Calculated properties

1. tetragonal sodium magnesium arsenide (NaMgAs) in P4/nmm, tetragonal: CAM-B3LYP cell volume per atom 22.4 Å^3/atom; vs measured: volume = 23.26 Å³/atom (diffraction)
2. monoclinic ZnCdMg2Se2S2 in Cm, monoclinic: SevenNet-0 (machine-learned potential) cell volume per atom 24.9 Å^3/atom
3. trigonal WSTe in P3m1, trigonal: rVV10 cell volume per atom 22.3 Å^3/atom
4. AlTe in Fm-3m, -0.75% uniaxial strain along [001]: MS-PBEl cell volume per atom 24.5 Å^3/atom
5. tetragonal cesium potassium zinc oxide (CsKZnO2) in I4mm, tetragonal: r2SCAN+D3(BJ) cell volume per atom 23.3 Å^3/atom
6. monoclinic iridium tin telluride (IrSnTe4) in C2/m, monoclinic, +4.5% [001] uniaxial strain: DFT-LDA cell volume per atom 27.2 Å^3/atom
7. tetragonal Rh4PtAl5 intermetallic in P4/mmm, tetragonal: DFT (PBEsol) cell volume per atom 13.4 Å^3/atom
8. tetragonal PtRhCu6 intermetallic in P4/mmm, tetragonal: r2SCAN meta-GGA cell volume per atom 12.3 Å^3/atom
9. Sc2ZnSnO6 in R3: r2SCAN+D3(BJ) cell volume per atom 11.5 Å^3/atom
10. tetragonal calcium palladium aluminum silicide (CaPdAlSi2) in I-4m2, tetragonal, biaxial ε∥ = +2.4%, (100) plane: DFT (PBEsol) cell volume per atom 17.7 Å^3/atom
11. orthorhombic W3Ta8Mo intermetallic in Immm, orthorhombic, under 4 GPa: N12 cell volume per atom 16.6 Å^3/atom
12. cubic perovskite BaNbO3 in Pm-3m: TM cell volume per atom 13.8 Å^3/atom; vs measured: volume = 13.18 Å³/atom (diffraction)
13. orthorhombic manganese oxide (MnO) in Cmc21, orthorhombic, biaxial ε∥ = -1%, (001) plane: r2SCAN+rVV10 cell volume per atom 12.6 Å^3/atom; vs measured: unstrained MnO (Fm-3m): volume = 10.99 Å³/atom (diffraction)
14. Ta4NiCo in I422: DFT (PBEsol) cell volume per atom 15.1 Å^3/atom
15. tetragonal Ta3ZrW2 intermetallic in P4/mmm, tetragonal, +3% [001] uniaxial strain: HSE06 hybrid DFT cell volume per atom 18.2 Å^3/atom
16. tetragonal YRuIn5 intermetallic in P4/mmm, tetragonal: WC cell volume per atom 22.3 Å^3/atom
17. rhombohedral calcium indium tin oxide (CaIn2SnO6) in R3, rhombohedral, under 3 GPa: DFT (PBEsol) cell volume per atom 12.7 Å^3/atom
18. orthorhombic NiCr intermetallic in Pmma, orthorhombic: BEEF-vdW cell volume per atom 11.2 Å^3/atom
19. tetragonal indium aluminum antimonide (InAl3Sb4) in I-42m, tetragonal, biaxial ε∥ = -1%, (100) plane: r2SCAN meta-GGA cell volume per atom 30.4 Å^3/atom
20. Ga2PSb in R3m: r2SCAN+SOC cell volume per atom 24.4 Å^3/atom
21. hexagonal aluminum oxide (Al2O3) in P63/mmc, hexagonal, under 4 GPa: DFT-LDA cell volume per atom 8.7 Å^3/atom; vs measured: Al2O3 (R-3c) at ambient pressure: volume = 8.47 Å³/atom (diffraction)
22. orthorhombic niobium titanium silicide (NbTiSi2) in Amm2, orthorhombic: PET-MAD-S 1.6 (machine-learned potential) cell volume per atom 15.0 Å^3/atom
23. cubic Cu3SbS4 in P-43m, cubic, -2.4% [111] uniaxial strain: PET-OMat-S (machine-learned potential) cell volume per atom 19.7 Å^3/atom; vs measured: unstrained Cu3SbS4 (I-42m): volume = 19.49 Å³/atom (diffraction)
24. tetragonal Nb2Pt intermetallic in I4/mcm, tetragonal, biaxial ε∥ = -0.8%, (001) plane: HSE06 hybrid DFT cell volume per atom 17.3 Å^3/atom